First-principles data

| formula | symmetry | method | result | measured |
|---|---|---|---|---|
| ReZn | P-6m2 | PBEsol | formation energy 0.05 eV/atom | - |
| PdCa2H4 | I4/mmm | PBEsol | formation energy -0.59 eV/atom | - |
| In5As3Te3 | Pmm2 | HSE06 | magnetic moment 0.00 μB/atom | - |
| InMg4Li | Amm2 | r2SCAN | phonon-limited resistivity at 300 K along the best direction in r2SCAN 6.52 μΩ cm; ratio of the highest to the lowest resistivity by direction in r2SCAN 1.43; phonon-limited resistivity at 77 K by Ziman's formula in r2SCAN 1.19 μΩ cm; rise of the phonon-limited resistivity with temperature at 300 K in r2SCAN 0.37 % per K; Drude lifetime of the electrons at 300 K in r2SCAN 15.1 fs; plasma energy in r2SCAN 6.55 eV | - |
| corundum-type indium sesquioxide | - | r2SCAN | volume 12.8 Å³/atom | volume = 12.61 Å³/atom (diffraction) |
| Zn2Si3P4 | I41/amd | r2SCAN | computed band gap 0.06 eV | - |
| tin(II) selenide | Pmn2_1 | HSE06 | computed band gap 0.98 eV | SnSe (orthorhombic distorted rock salt): band gap = 0.9 eV (300 K, indirect) |
| In3Cu2 | P-3m1 | r2SCAN | density 8.14 g/cm³; cohesive energy 2.98 eV/atom; states at Fermi level 0.351 per eV per atom | - |
| selenium(II) iodide | P4_2/mnm | rev-vdW-DF2 | computed band gap 0.72 eV | - |
| Rb2SiP2 | Ibam | r²SCAN+rVV10 | static dielectric constant 8.5 | - |
| HfZrPdN | Cmcm | r2SCAN | volume 15.2 Å³/atom | - |
| Li2CsBN2 | I4/mmm | PBEsol | density 3.86 g/cm³ | - |